DFT results

Q: What does GGA-PBEsol give for VSnS4 in Imma?
A: The E_form is -0.75 eV atom⁻¹.

Task: estimate the GGA-PBE result for MgZnSSe in P3m1 (+1.5% biaxial strain in the (0001) plane) (remark: without LO-TO splitting).
Answer: highest-frequency Γ mode without LO–TO splitting 327 cm^-1

Measurements on GeTe (Fm-3m) find a volume of 26.81 Å³/atom (diffraction).
Q: What does rVV10 give for cubic GeTe in Fm-3m?
A: The volume is 28.6 Å3/atom.

Task: estimate the GGA-PBE result for Pb₂RuTaO₆ in Fm-3m (at 4 GPa).
Answer: density of electronic states g(E) within roughly 0.2 eV on either side of the Fermi level 0.318 states/eV per atom, spin polarisation of the electronic states near the Fermi level -68.92 % and maximum site-projected spin moment 0.746 Bohr magnetons

Task: estimate the PET-OMat-S (machine-learned potential) result for CdZnTe2 in R3m (-3.6% biaxial strain in the (0001) plane, other dimensions held) (remark: without LO-TO splitting).
Answer: highest-frequency Γ mode without LO–TO splitting 181 cm^-1

Task: estimate the vdW-DF-cx result for Cd₂HfZrO₆ in I4/m (remark: doubtful: it includes the strain energy of another functional's geometry).
Answer: E_form -2.60 eV atom⁻¹

Task: estimate the PET-OMat-S (machine-learned potential) result for BaNi₂P₂ in I4/mmm.
Answer: volume 18.6 Å3/atom

Q: What does EAM (force field) give for PtFe₄ in I4/mmm (remark: without LO-TO splitting)?
A: The highest-frequency Γ mode without LO–TO splitting is 292 cm^-1.

Q: What does DFT-LDA give for wurtzite SiGe in P63mc?
A: The volume is 20.6 Å3/atom.

Task: estimate the GGA-PBEsol result for Cu3Si in P-6m2.
Answer: computed band gap 0.00 eV

Q: What does DFT-LDA give for ordered Hf₀.₅Ti₀.₅O₂ in I-4m2 (+1.5% biaxial strain in the (110) plane)?
A: The strain energy per atom is 3.268 meV per atom and the half-trace of the in-plane stress tensor (compression negative) is 2.998 GPa.

Q: What does LAK give for HgSnNAs in R3m?
A: The computed band gap is 0.00 eV.